DFT results

Li₂RbI₃ [Immm, orthorhombic] by HSE06@PBE -> calculated band gap 4.44 eV
BiSbI₆ [P312, trigonal] by HSE06@PBE -> calculated band gap 2.50 eV
wurtzite ZnS, (101̄0) slab, film 6.6 angstroms in thickness by GLLB-SC -> calculated band gap 4.19 eV [experimental value: bulk ZnS (2H, P63mc): band gap 3.91 eV (2 K, gap at Gamma)]
ordered GeS₀.₅Se₀.₅ [P2₁/m, monoclinic] by DFT (r2SCAN) -> calculated band gap 1.12 eV [experimental value: GeS0.5Se0.5 (alloy, Pnma): band gap 1.38 eV (polarised absorption and photoreflectance)]
MoW₂Si₆ [C2/m, monoclinic] by revPBE -> calculated band gap 0.00 eV
WTiHf₂Si₈ [C222, orthorhombic] by SCAN -> calculated band gap 0.00 eV
Ti₂LaKO₆ [I4̄2m, tetragonal], (100) slab, film 8.2 angstroms in thickness by DFT-PBEsol -> calculated band gap 2.34 eV
CuCoTi₂ [P2₁/m, monoclinic], (010) slab, film 7.5 angstroms in thickness by DFT (r2SCAN) -> calculated band gap 0.00 eV
CoPdGe2 [P21], (001) surface, 4.9 Å film by DFT (LDA) -> calculated band gap 0.00 eV
1T-HfSe₂ by WC -> calculated band gap 0.31 eV [experimental value: band gap 1.13 eV (1T octahedral layered)]
ZnGaInO₄ [R3m, rhombohedral], (112̄0) slab, film 6.6 angstroms in thickness by DFT-PBE -> calculated band gap 1.81 eV [experimental value: bulk ZnGaInO4 (R-3m): band gap 3.27 eV (powder, optical gap)]
Ga₃PAs₂ [Imm2, orthorhombic], (100) slab, film 3.9 angstroms in thickness by DFT-PBE -> calculated band gap 1.72 eV